Calculations on vanadium replacing niobium in orthorhombic NbPdSi in Pnma (12.5% V) with TM yield a density of states within about 0.4 eV of the Fermi level of 0.588 states/eV per atom.

Calculations on a neutral N vacancy (site 2 of 3) in Ta4Nb4CN3 in P3m1 (48-atom cell, from the pure elements) with PET-MAD-S 1.6 (machine-learned potential) yield a formation energy of 3.08 eV.

With DFT (r2SCAN), we obtain for MgSc2In in Cmcm a lattice constant a of 6.744 Å, a lattice constant b of 10.43 Å and a lattice constant c of 5.096 Å.

With DFT (r2SCAN), we obtain for a neutral S vacancy (site 2 of 3) in In2Ga2S5Se in C2 (30-atom cell) (remark: doubtful: the result may have an error that comes from the set-up or the analysis) a mean outward shift of the defect site's first shell of neighbours of 0.515 Å.

With r2SCAN+rVV10, we obtain for a neutral Iᵢ center in trigonal Ca₂PbI₆ in P-31m (27-atom cell, from the pure elements) (remark: doubtful) a formation energy of 1.50 eV.

Calculations on a neutral V_{Sn} center (10-fold site) in rhombohedral PdNi₂Sn₄ in R-3m (28-atom cell) with DFT (r2SCAN) yield a mean outward shift of the defect site's first shell of neighbours of -0.053 Å and a largest shift of a host atom of 0.233 Å.

With DFT (r2SCAN), we obtain for a neutral V_{Ni} center in tetragonal ZrNbNi₂Ge₄ in P4mm (32-atom cell) a largest shift of a host atom of 0.230 Å.

With SG4, we obtain for La8PdSn2 in C2/m a density of states within about 0.4 eV of the Fermi level of 1.148 states/eV per atom.

With DFT (PBEsol), we obtain for a (100) film of Fe5Rh (about 13 Å thick, with Os for the outermost Fe) a net magnetic moment of 1.57 μB per atom.

Calculations on a Cl_{S} center (site 1 of 3) in hexagonal La₃CrAlS₇ in P6₃ (1 in 14) with DFT (r2SCAN) yield a substitution energy of 0.47 eV.

With AM05, we obtain for rhombohedral Ni₂ZrSnO₆ in R3 (remark: not the ground state) a calculated widest gap near the Fermi level of 0.507 eV and a calculated gap between filled and empty levels of 0.507 eV.

Calculations on a neutral V_{Sr} center in a sheet of Sr₂CaI₆ (45-atom cell) with hybrid DFT (HSE06) yield an electron affinity of 6.21 eV.

Calculations on Si substituting for O (site 3 of 3) in Ba5Ta4O15 in P-3m1 (1 in 15) with PBEsol0 (remark: doubtful) yield a calculated widest gap near the Fermi level of 1.174 eV, a net spin moment of the cell of 0.222 μB and a largest spin moment on one atom of 0.053 μB. Experimentally, undoped Ba5Ta4O15 (P-3m1) has a band gap of 4.5 eV (powder, diffuse reflectance).

Calculations on Ti4PdS8 in I-4m2 with DFT (r2SCAN) yield a formation energy of -1.40 eV per atom.

Calculations on a neutral V_{O} center (next to 1 Bi and 1 Sc) in triclinic ScBiO₃ in P-1 (30-atom cell, from the pure elements) with TM (remark: doubtful: it includes the strain energy of another functional's geometry) yield a formation energy of 3.59 eV.

With hybrid DFT (HSE06), we obtain for Te substituting for P in GaAl2PSb2 in Cm (1 in 6) a calculated widest gap near the Fermi level of 1.344 eV and a calculated gap between filled and empty levels of 0.000 eV.

Calculations on a monoclinic Sr₅CaO₆(010) slab in C2/m (5.4 Å film) with r2SCAN+D3(BJ) yield an ionization potential of 2.80 eV.

With DFT-LDA, we obtain for orthorhombic LaNiGe₂ in Pnma a calculated band gap of 0.00 eV.

Calculations on the (11-20) surface of MgCd2Zn2Se5 in R3m (6.2 Å film) with hybrid DFT (HSE06) yield an electron affinity of 3.58 eV.

Calculations on a tetragonal WVO₄(110) slab in I4₁md (4.7 Å film) with DFT (r2SCAN) yield an ionization potential of 5.45 eV.

With BLYP, we obtain for cubic TaRuCoZn in F-43m a density of states within about 0.4 eV of the Fermi level of 0.302 states/eV per atom.

With PET-OMat-S (machine-learned potential), we obtain for hexagonal UPt₃ a volume of 18.0 Å³ per atom. In the lab, it shows a volume of 17.62 Å³/atom (diffraction).

Calculations on Hf2ZrScAl6 in C2 with DFT (r2SCAN) yield a volume of 18.4 Å³ per atom.

With mBEEF, we obtain for La4MoSeS2Te8 in Cm a spin polarisation near the Fermi level of -12.47 % and a largest spin moment on one atom of 0.858 μB.

Calculations on a cubic IrPdCuGa(110) slab in F-43m (10.6 Å film) with hybrid DFT (HSE06) yield a density of states within about 0.2 eV of the Fermi level of 0.318 states/eV per atom.

Calculations on a Se_{O} center in trigonal BaBi₂O₆ in P-31m (1 in 18) with DFT (r2SCAN) yield a lattice constant a of 5.665 Å, a lattice constant c of 5.864 Å, a mean distance from the doped site to its 2 nearest neighbours of 2.657 Å and a change in volume per atom of 3.572 %.

With DFT (PBEsol), we obtain for monoclinic LiCdInSe₃ in Cm a volume of 26.5 Å³ per atom.

Calculations on rhombohedral Li₂PdTeO₆ in R3 with hybrid DFT (HSE06) yield a calculated widest gap near the Fermi level of 3.691 eV and a calculated gap between filled and empty levels of 3.691 eV.

Calculations on a neutral Ge interstitial in PtGeTe in P213 (24-atom cell, from the pure elements) with DFT (r2SCAN) yield a formation energy of 3.52 eV.

With hybrid DFT (HSE06), we obtain for tetragonal LaHf₂Ir₂ in I4/mmm a density of states within about 0.4 eV of the Fermi level of 0.692 states/eV per atom.

Calculations on a tetragonal FeIr₂Ni(100) slab in I-4m2 (5.5 Å film) with hybrid DFT (HSE06) (remark: doubtful) yield a work function of 4.74 eV.

With DFT (PBEsol), we obtain for an Al_{Cd} center in ilmenite CdSnO₃ in R-3 (1 in 8) a substitution energy of -2.73 eV.